DFT results

[MACE-MPA-0 (machine-learned potential)] Si3Ta2Zr3 in P6_3/mcm: elastic constant C44 = 63.47 GPa, Poisson's ratio (Voigt–Reuss–Hill average) = 0.280, speed of sound (longitudinal, polycrystalline) = 5.797 km s⁻¹, polycrystalline shear wave velocity = 3.207 km s⁻¹, θ_D from elastic constants = 407.4 K
[PET-MAD-S 1.6 (machine-learned potential)] Hf3Si4Zr in Pm (remark: without LO-TO splitting): highest Γ-point phonon frequency = 409 cm-1
[DFT (PBEsol)] CuS2Zn in P3m1, +1% biaxial strain in the (0001) plane: volume = 18.2 A^3/atom
[PET-OMat-S (machine-learned potential)] HfIrO8Ru2 in C2/m: bulk elastic modulus = 231 GPa
[PBE+D4] Li2MgO6Si2 in R-3 (remark: doubtful: it includes the strain energy of another functional's geometry): formation enthalpy = -2.46 eV/atom
[DFT (r2SCAN)] InPS4 in I-4: volume = 25.0 A^3/atom; vs measured: volume 23.87 Å³/atom (diffraction)
[MACE-MPA-0 (machine-learned potential)] AsNO2Sr in P4/mmm: volume = 11.9 A^3/atom
[DFT (PBE)] SnNiPF in P4/mmm, at 12 GPa: volume = 15.1 A^3/atom
[PET-OMAD-S (machine-learned potential)] Hf2Zr2Ti3N7 in R3m, +1.5% biaxial strain in the (0001) plane, other dimensions held: strain energy = 7.991 meV per atom, average in-plane stress (tensile positive) = 7.835 GPa
[PET-MAD-S 1.6 (machine-learned potential)] HfNbAlC in P-6m2: E − E(P-3m1 order, 0% unlike pairs) = -20.82 meV per atom
[GFN1-xTB (tight binding)] CuAu-ordered AsGa2P, +1% uniaxial strain along [001], other dimensions held: strain energy = 0.675 meV per atom, uniaxial stress (tension positive) = 0.926 GPa
[PET-OMat-S+D3(BJ) (machine-learned potential)] CaNa2Se2 in Ibam: lowest zone-centre optic mode frequency (negative when imaginary) = -75.89 cm-1
[DFT (r2SCAN)] HgY in Pm-3m: volume = 25.4 A^3/atom; vs measured: volume 24.92 Å³/atom (diffraction)
[DFT (PBE)] CdZrO3 in R3c: m_h* (harmonic average over directions) = 2.340 mₑ
[hybrid DFT (HSE06)] Cd8S7Se in P2/m: theoretical band gap E_g = 0.89 eV
[DFT (PBE)] In3Lu in Pm-3m: bulk elastic modulus = 53 GPa
[DFT (LDA)] PtPdTe4 in P21/c, +2.4% uniaxial strain along [001]: volume = 24.0 A^3/atom
[TASK] rock-salt SSr, at 1.5 GPa: m_e* = 0.42 mₑ
[SevenNet-0 (machine-learned potential)] Hg2MgTe4Zn in Pmm2: polycrystalline shear modulus in the Voigt-Reuss-Hill approximation = 11.30 GPa, Young's modulus E in the Hill approximation = 30.75 GPa
[WC] MnRh2Sn in Fm-3m, on the lattice of MnRh2Ge: near-Fermi-level density of states (DOS, window half-width ≈ 0.2 eV) = 0.479 states/eV per atom, average band velocity magnitude at E_F = 4.270 10⁵ m/s, near-E_F spin polarization = -0.98 %, largest local spin magnetic moment μ_spin = 3.563 μ_B
[DFT (PBEsol)] F6NaTlZn2 in Pmm2, at 5 GPa: a-axis lattice constant = 3.983 Å, cell parameter along the b axis = 7.958 Å, c-axis length = 3.992 Å, mass density = 6.194 g/cc, ⟨d_NN⟩ = 2.117 Å, min. Tl–1NN distance = 2.811 Å
[DFT (PBE)] Hf2Mo2CN3 in P-6m2 (remark: doubtful: it includes the strain energy of another functional's geometry): formation enthalpy = -0.72 eV/atom
[rev-vdW-DF2] SnGe3SSe3 in Pm, +1.5% uniaxial strain along [001]: m_h* (harmonic average over directions) = 0.292 mₑ, strain energy = 0.787 meV per atom, uniaxial stress (tension positive) = 0.718 GPa
[DFT (PBE)] magnetite (Fe3O4) in Fd-3m (remark: doubtful: it includes the strain energy of another functional's geometry): formation enthalpy = -1.36 eV/atom; vs measured: formation enthalpy -1118 kJ/mol (cubic)
[DFT (PBEsol)] Sc2Nb2AuCu in Cm, -0.75% biaxial strain in the (001) plane (remark: doubtful: the average over energy may be far from the value at the Fermi level itself, and can even change the other way): near-Fermi-level density of states (DOS, window half-width ≈ 0.2 eV) = 0.631 states/eV per atom
[DFT (PBE)] Cd3HgS3Se in P3m1, +1.2% shear strain between [1-100] and [11-20]: ⟨d_NN⟩ = 2.593 Å, min. Se–1NN distance = 2.669 Å, first-shell Se bond distance (max.) = 2.695 Å
[GLLB-SC] InAlPAs in Pmm2, -0.5% uniaxial strain along [001]: theoretical smallest direct gap = 2.134 eV
[DFT (r2SCAN)] ZrC in P63/mmc: lowest zone-centre optic mode frequency (negative when imaginary) = 206.6 cm-1
[hybrid DFT (HSE06)] TiSeTe, sheet: valence band maximum below the vacuum level = 6.03 eV
[DFT (LDA)] Cs2NbO6Ta in P4/mmm (remark: doubtful): m_h* (harmonic average over directions) = 0.586 mₑ
[DFT (PBEsol)] FeCo2Si in Fm-3m: formation enthalpy = -0.40 eV/atom; vs measured: formation enthalpy -154 kJ/mol (powder, 298 K, high-temperature direct synthesis calorimetry)
[PBE+SOC] YLuAl2O6 in I-42m, at 10 GPa: theoretical smallest direct gap = 3.812 eV